First-principles data

face-centered cubic platinum
functional: GFN1-xTB (tight binding)
elastic stiffness c11: 199.2 GPa
elastic stiffness c12: 191.2 GPa
elastic stiffness c44: -28.29 GPa
lab value: C11 = 346.7 GPa (cubic, single crystal), C12 = 250.7 GPa (single crystal, 300 K), C44 = 76.5 GPa (single crystal, 300 K)

trigonal ordered SnS<sub>0.5</sub>Se<sub>1.5</sub> [P-3m1], under 1.5 GPa pressure
functional: PBE+D3
conduction-band effective mass: 0.29 m_0

trigonal titanium dioxide [P3<sub>2</sub>21], (0001) in-plane biaxial strain of +0.8%
functional: PBE
strain component in the direction normal to (0001): -1.053 %

rhombohedral NiCo<sub>4</sub>Si<sub>10</sub> [R-3m], (10-10) in-plane biaxial strain of -1.5%
functional: PBE
volume: 12.7 Å³/atom

monoclinic WTaSe<sub>4</sub> [C2/m], (100) in-plane biaxial strain of +1.5%
functional: optB88-vdW
strain-induced change in total energy: 5.988 meV per atom
mean biaxial stress (tension positive): 2.883 GPa

orthorhombic PtZrSi<sub>2</sub> [Pmn2<sub>1</sub>], (001) in-plane biaxial strain of -1.5%
functional: MACE-MPA-0 (machine-learned potential)
volume: 15.5 Å³/atom

orthorhombic ordered W<sub>0.5</sub>Mo<sub>0.5</sub>O<sub>2</sub> [Pnc2], at the lattice parameters of WTiO<sub>4</sub>
functional: PBEsol
mean nearest-neighbour distance: 1.982 angstrom
avg. NN distance at the Mo site (6 neighbors): 2.021 angstrom

MoTiB₂ [I4₁md], in the MoMnB₂ lattice
functional: PBE
DOS near E<sub>F</sub> (about ±0.2 eV): 0.211 states/eV per atom

rhombohedral MgCaF<sub>2</sub>I<sub>2</sub> [R-3m]
functional: PBE
enthalpy of formation: -1.94 eV per atom

orthorhombic aluminum tantalate [Cmmm], (100) in-plane biaxial strain of +1%
functional: LDA
strain-induced change in total energy: 3.520 meV per atom
mean biaxial stress (tension positive): 6.182 GPa

orthorhombic ordered Sn<sub>0.5</sub>Ge<sub>0.5</sub>O<sub>2</sub> [Pmn2<sub>1</sub>], (001) in-plane biaxial strain of -2.4%
functional: PBE
volume: 10.9 Å³/atom

TiCrC [P3m1], on the lattice of TiWC
functional: optB88-vdW
magnetic moment: 0.24 μ_B/atom

WMoSe4 [Pmmn], -0.5% uniaxial strain along [010]
functional: PBE+D3(BJ)
unit-cell edge length a: 3.280 angstrom
lattice parameter b: 12.69 angstrom
c-axis length: 5.682 angstrom
calculated density: 8.363 g/cm3
mean nearest-neighbour distance: 2.529 angstrom
d<sub>min</sub>(Mo–first shell): 2.527 angstrom

TiZrS4 [P3m1], -0.75% uniaxial strain along [11-20]
functional: PBE+D3(BJ)
remark: doubtful: the gap is so narrow that the bands may be inverted
conduction-band effective mass: 0.95 m_0

trigonal Al<sub>2</sub>Hf<sub>4</sub>CN [P-3m1]
functional: PBE
remark: doubtful: it includes the strain energy of another functional's geometry
enthalpy of formation: -0.94 eV per atom

W [Im-3m]
functional: PBEsol
calculated density: 19.43 g/cm3
mean nearest-neighbour distance: 2.733 angstrom
unit-cell edge length a: 3.155 angstrom
avg. NN distance at the W site (8 neighbors): 2.733 angstrom
lab value: density = 19.3 g/cm³ (bcc, wire), a = 3.16 Å (powder, Debye-Scherrer X-ray diffraction)

monoclinic AlInCu<sub>2</sub>O<sub>4</sub> [C2/m], (001) in-plane biaxial strain of +1%
functional: SevenNet-0 (machine-learned potential)
strain-induced change in total energy: 1.961 meV per atom
mean biaxial stress (tension positive): 2.557 GPa

orthorhombic CrK<sub>2</sub>F<sub>4</sub> [Fmmm]
functional: LDA
remark: not the ground state
magnetic moment: 0.00 μ_B/atom

Be3HgS2Te2 [R3m]
functional: PBE
lowest optical-branch frequency at the BZ center (negative for an imaginary mode): 32.31 cm-1

HfSSe, isolated sheet
functional: HSEsol
calculated E<sub>g</sub>: 1.30 eV

orthorhombic NiPdSi<sub>2</sub> [Pmn2<sub>1</sub>], under uniaxial strain of -1.2% in the [010] direction
functional: PET-MAD-S 1.6 (machine-learned potential)
volume: 13.4 Å³/atom

orthorhombic ordered Na<sub>2</sub>S<sub>0.5</sub>Se<sub>0.5</sub> [Amm2], at the lattice parameters of Ag<sub>4</sub>SSe
functional: HSE03
calculated E<sub>g</sub>: 2.47 eV

B1 cadmium sulphide, relaxed from the rocksalt structure
functional: PBEsol+D3(BJ)
energy difference ΔE with respect to the zincblende phase: 14.77 meV per atom

rhombohedral scandium aluminate [R3c], (0001) in-plane biaxial strain of -0.8%
functional: PBEsol
unit-cell edge length a: 5.026 angstrom
c-axis length: 13.25 angstrom
calculated density: 4.121 g/cm3
mean nearest-neighbour distance: 1.905 angstrom
d<sub>min</sub>(O–first shell): 1.870 angstrom
largest O–ligand distance in the first coordination shell: 2.182 angstrom
lab value: unstrained ScAlO3 (perovskite, Pnma): density = 4.28 g/cm³

orthorhombic Ni<sub>2</sub>TlNaO<sub>3</sub> [P2<sub>1</sub>2<sub>1</sub>2<sub>1</sub>]
functional: PBE+U
magnetic moment: 0.00 μ_B/atom

Ni4GeSi [Pmc21]
functional: r2SCAN
remark: doubtful: it includes the strain energy of another functional's geometry
enthalpy of formation: -0.40 eV per atom

HgSO4 [Pmn21]
functional: PBE
remark: doubtful
volume: 14.0 Å³/atom
lab value: volume = 12.65 Å³/atom (diffraction)

zinc oxide, isolated sheet
functional: PBEsol
highest phonon frequency at q = 0 for the cell used in the calculation: 568.5 cm-1

demicheleite-(Cl) (bismuth sulfochloride)
functional: PBE+D3(BJ)
remark: without LO-TO splitting
maximum zone-center phonon frequency (no LO-TO splitting): 294 cm-1

TiGeSi [F222]
functional: PBE
volume: 15.2 Å³/atom

monoclinic In<sub>3</sub>Au [C2/m]
functional: PBEsol
remark: doubtful
Fermi-surface average of v<sub>F</sub>: 9.598 10⁵ m/s

B2 PdCu [Pm-3m]
functional: PBEsol
remark: doubtful
DOS near E<sub>F</sub> (about ±0.2 eV): 0.688 states/eV per atom